NiPt5Co2 (I4/mmm) / EAM (force field) / shear modulus (Hill average) 72.00 GPa / Young's modulus (Hill average) 197.2 GPa / highest zone-centre vibration of the computed cell 225.8 cm⁻¹ / energy of mixing from Ni3Co and Pt3Co in the Pm-3m structure -45.56 meV/atom / Poisson's ratio (Hill average) 0.370 / longitudinal speed of sound in a polycrystal 4.413 km/s
Hf2CN (No. 51) / r2SCAN / density 13.21 g/cm³ / mean distance to the nearest neighbour 2.288 Å / lattice constant a 5.415 Å / lattice constant b 3.209 Å / lattice constant c 5.543 Å / mean distance from the Hf site to its 6 nearest neighbours 2.293 Å
ordered Mg0.75Hg0.25Se (No. 166) / revPBE0+SOC / calculated smallest direct gap 1.964 eV
ilmenite nickel titanium trioxide (No. 148), -0.5% [0001] uniaxial strain / SCAN+rVV10 (remark: not the ground state) / largest spin moment on one atom 1.664 μB [observed: unstrained NiTiO3 (R-3): ordered moment = 2.3 μB (for Ni, neutron diffraction)]
InAl2BP4 (No. 160), 8 GPa / PBEsol+D3 / volume 17.9 Å³/atom
ordered CdSe0.5S0.5 (No. 65) / WC (remark: doubtful: it includes the strain energy of another functional's geometry) / energy of mixing from CdS and CdSe in the P42/mnm structure 2.681 meV/atom
WPt5 (P-62m), at 3 GPa / PBEsol / density of states within about 0.2 eV of the Fermi level 1.068 states/eV per atom
Ru2AuGa4 (No. 139) / r2SCAN+SOC / formation energy -0.18 eV/atom
ordered Ba0.5Ca0.5MgAu2Sn (No. 21) / SG4 / density of states within about 0.4 eV of the Fermi level 0.500 states/eV per atom / energy of mixing from BaMgAu2Sn and CaMgAu2Sn in the I-4m2 structure 6.302 meV/atom
Al2Ga2TiO8 (No. 12) / SevenNet-0 (machine-learned potential) / formation energy -2.60 eV/atom
VBiO5 (No. 15) / TASK / calculated band gap 1.43 eV
Ta3V2 (No. 69) / PBEsol / density of states within about 0.4 eV of the Fermi level 1.503 states/eV per atom
Co2RuSi2 (I4/mmm), -1% biaxial strain in the (001) plane / PET-OMat-S (machine-learned potential) (remark: without LO-TO splitting) / highest zone-center phonon 514 cm-1
Ga7N3As4 (No. 146) / TASK / electron effective mass 0.09 m_e
r-boron nitride (No. 160), ε_biax = +1% in the (0001) plane / DD-RSH-CAM / calculated smallest direct gap 7.201 eV [observed: BN (hexagonal (h-BN), P63/mmc): smallest direct gap = 6.45 eV (film, doped, 300 K, photocurrent excitation spectroscopy)]
Al3As2Sb (P3m1) / HSE06 / calculated smallest direct gap 1.438 eV
ZrV2N3 (No. 155) / MACE-MPA-0 (machine-learned potential) (remark: without LO-TO splitting) / highest zone-center phonon 578 cm-1
Heusler TiCo2Al, under uniaxial strain of +2% in the [110] direction, other dimensions fixed / EAM (force field) / lowest optical phonon at the zone centre (negative if imaginary) 156.6 cm⁻¹
ordered In0.5Al1.5NP (No. 156) / PBEsol / elastic constant C33 237.4 GPa / elastic constant C44 39.96 GPa / Poisson's ratio (Hill average) 0.311 / Vickers hardness (empirical estimate) 6.945 GPa / longitudinal speed of sound in a polycrystal 6.729 km/s / transverse speed of sound in a polycrystal 3.524 km/s
Ni2RhAl (P4/mmm), on the lattice of Pt2RhAl / HSE06 / magnetic moment 0.46 μB/atom
CoPb2I6 (C2/m) / M08-SO / calculated band gap 4.94 eV
ordered LaBr2I0.5Cl0.5 (No. 38) / HISS (remark: doubtful) / hole mass (harmonic mean over directions) 1.277 m_e
MgTiCu4 (No. 216) / PBEsol / Poisson's ratio (Hill average) 0.293 / longitudinal speed of sound in a polycrystal 5.663 km/s / transverse speed of sound in a polycrystal 3.066 km/s / elastic Debye temperature 429.3 K
Cd2CuInS4 (No. 121) / PET-MAD-S 1.6 (machine-learned potential) / elastic constant C44 30.24 GPa / Poisson's ratio (Hill average) 0.361 / longitudinal speed of sound in a polycrystal 4.365 km/s / transverse speed of sound in a polycrystal 2.033 km/s / elastic Debye temperature 238.9 K